Computed values

| crystal | space group | case | functional | remark | result | experiment |
|---|---|---|---|---|---|---|
| Cu$_6$PtIrRh$_4$ | Cm | - | PBEsol | - | mean atomic volume 12.7 Å^3/atom | - |
| ordered Ge$_{0.75}$Si$_{0.25}$ | P$\bar{4}$m2 | - | PBEsol on HSE06 bands + SOC | doubtful | isotropically averaged electron mobility μ$_e$ at 300 K 15790 cm²/(V s); electron mobility along the c axis at 300 K 18380 cm²/(V s); directionally averaged hole mobility at 300 K 1681 cm²/(V s); hole mobility perpendicular to the c axis at 300 K 1655 cm²/(V s); mobility of holes in the c direction at 300 K 1733 cm²/(V s) | Ge0.75Si0.25 (alloy, Fd-3m): electron mobility = 370 cm²/(V s) (2.9e+16 carriers per cm³) |
| Ru$_4$TaCN$_4$ | P3m1 | constrained to the TaMo$_4$CN$_4$ lattice | r²SCAN | - | calculated E$_{gap}$ 0.00 eV | - |
| BiLaBa$_2$O$_6$ | C2/m | [010] axis strained uniaxially by -4.5% | HSE06 | - | calculated smallest direct gap 3.911 eV; ΔE vs. the undeformed cell 15.34 meV/atom; uniaxial stress σ (positive in tension) -6.502 GPa | unstrained BiLaBa2O6 (C2/m): band gap = 1.6 eV (optical absorption) |
| CsSnBr$_3$ (cesium tin bromide) | R$\bar{3}$c | - | HSE06 | - | unit cell dimension a 8.307 Å; c lattice constant 20.02 Å; D$_{calc}$ 4.093 g/cm³; ⟨d$_{NN}$⟩ 3.111 Å; average nearest-neighbor distance around Cs (CN = 9) 4.008 Å | - |
| AlCuAgIr | F$\bar{4}$3m | constrained to the IrPdCuAl lattice | PBEsol | without LO-TO splitting | ω$_{max}$(Γ) 310 cm⁻¹ | - |
| Zn$_4$Cu$_6$VTa | I4/mmm | +3.6% shear, axes [110] and [001] | PET-OMAD-S (machine-learned potential) | - | ΔE vs. the undeformed cell 5.042 meV/atom; τ 3.533 GPa | - |
| TaNbRu6 | P4/mmm | - | BEEF-vdW | - | mean atomic volume 14.9 Å^3/atom | - |
| GaHf$_2$O | P6$_3$/mmc | - | r²SCAN | - | mean atomic volume 15.2 Å^3/atom | - |
| ordered Cd$_{0.75}$Hg$_{0.25}$Se | I$\bar{4}$2m | - | HSE06 | - | D$_{calc}$ 6.087 g/cm³; ⟨d$_{NN}$⟩ 2.662 Å; unit cell dimension a 6.152 Å; c lattice constant 12.31 Å; mean distance d$_{avg}$ of the 4 nearest atoms from the Hg site 2.676 Å | - |
| AlZr$_2$Sc | P4/mmm | - | PET-OMAD-S (machine-learned potential) | - | elastic tensor component C$_{44}$ 57.34 GPa; Poisson's ratio (Voigt–Reuss–Hill average) 0.309; polycrystalline P-wave velocity 5.050 km s⁻¹; isotropic aggregate V$_S$ 2.656 km s⁻¹; Debye temperature from elastic constants 321.4 K | - |
| Cd$_3$PbSe$_3$Te | Pmm2 | +1.5% equibiaxial strain in (010) | MACE-MPA-0+D3(BJ) (machine-learned potential) | - | mean atomic volume 33.5 Å^3/atom | - |
| Sr2Zn4InGaGe2 | Amm2 | on the lattice of Sr2Zn4AlGaGe2 | HSE06 | - | calculated E$_{gap}$ 0.00 eV | - |
| HfSc$_2$N$_2$ | R$\bar{3}$m | - | HSE06 | doubtful: it includes the strain energy of another functional's geometry | formation enthalpy -1.59 eV per atom | - |
| Zr$_3$C$_2$N | I4/mmm | - | MS-PBEl | - | near-Fermi-level density of states (DOS, window half-width ≈ 0.2 eV) 0.214 states/eV per atom | - |
| GaBNAs | Pmc2$_1$ | - | PET-OMat-S (machine-learned potential) | without LO-TO splitting | ω$_{max}$(Γ) 817 cm⁻¹ | - |
| HgPb$_4$S$_3$Se$_2$ | R3m | - | AM05 | doubtful | electron effective mass 0.16 m₀ | - |
| LuLaH$_4$ | P4/mmm | superlattice with 1/1 periodicity | optPBE-vdW | - | near-Fermi-level density of states (DOS, window half-width ≈ 0.4 eV) 0.276 states/eV per atom; Drude ħω_p (rms average over x, y and z) 3.859 eV; in-plane Drude plasma frequency 3.859 eV; Drude plasma frequency for light polarized along c 3.858 eV; directionally averaged resistivity–mean free path product 17.45 10⁻¹⁶ Ω m²; ρλ figure of merit for basal-plane transport 17.25 10⁻¹⁶ Ω m² | - |
| CdHOBr | P6$_3$mc | - | HSE06 | without LO-TO splitting | ω$_{max}$(Γ) 3782 cm⁻¹ | - |
| CdCu$_2$GeSe$_3$Te | Cm | - | HSEsol | - | calculated smallest direct gap 0.819 eV | - |
| Sn$_2$AuRh | P$\bar{3}$m1 | constrained to the NiAuSn$_2$ lattice | HSE12 | - | calculated E$_{gap}$ 0.00 eV | - |
| AuK$_2$Cs$_3$Sb$_2$ | R$\bar{3}$m | +1.2% equibiaxial strain in (0001) | r²SCAN | - | ε(0) 12.5 | - |
| AlNi$_2$Nb | P4/mmm | constrained to the NbPd$_2$Al lattice | AM05 | - | near-Fermi-level density of states (DOS, window half-width ≈ 0.2 eV) 0.859 states/eV per atom; Fermi-surface average of v$_F$ 3.593 10⁵ m/s | - |
| RhCdF$_6$ | R$\bar{3}$ | constrained to the HgRhF$_6$ lattice | mBEEF | - | highest spin magnetic moment among all atomic sites 0.749 Bohr magnetons | - |